Pb₂ThGe₂O₈ (space group P3) was studied in DFT-r2SCAN, where its density ρ equals 7.25 g/cm3, its decomposition energy ΔEd (compound minus competing phases) equals 80 meV atom⁻¹ and its energy of cohesion equals 5.39 eV/atom.
Within DFT-r2SCAN, RbZnGaAs2 (space group I-4m2) is found to have a density ρ of 4.94 g/cm3, a decomposition energy ΔEd (compound minus competing phases) of 28 meV atom⁻¹ and an energy of cohesion of 2.66 eV/atom.
Within DFT-r2SCAN, RbCuF₃ (space group C2/c) is found to have a volume per atom of 16.5 Å³ per atom.
Within DFT-r2SCAN, double perovskite La₂MnTiO₆ is found to have a calculated direct gap Eg^dir of 1.46 eV.
Ti₂Mn₃Si (space group P6₃/mmc) was studied in DFT-r2SCAN, where its bulk modulus B equals 112 GPa.
Within DFT-HSE06, Ag₂SrSiS₄ (space group I-42m) is found to have a calculated bandgap energy of 1.74 eV. Measurements on it find a band gap of 2.08 eV (tetragonal Ag2BaGeS4 type, powder, diffuse reflectance).
Within DFT-r2SCAN, Ba₂NF (space group I4₁/amd) is found to have a density ρ of 5.52 g/cm3, a decomposition energy ΔEd (compound minus competing phases) of 42 meV atom⁻¹ and an energy of cohesion of 4.36 eV/atom.
Within DFT-r2SCAN, AgZnVO₄ (space group Pc) is found to have a volume per atom of 15.1 Å³ per atom.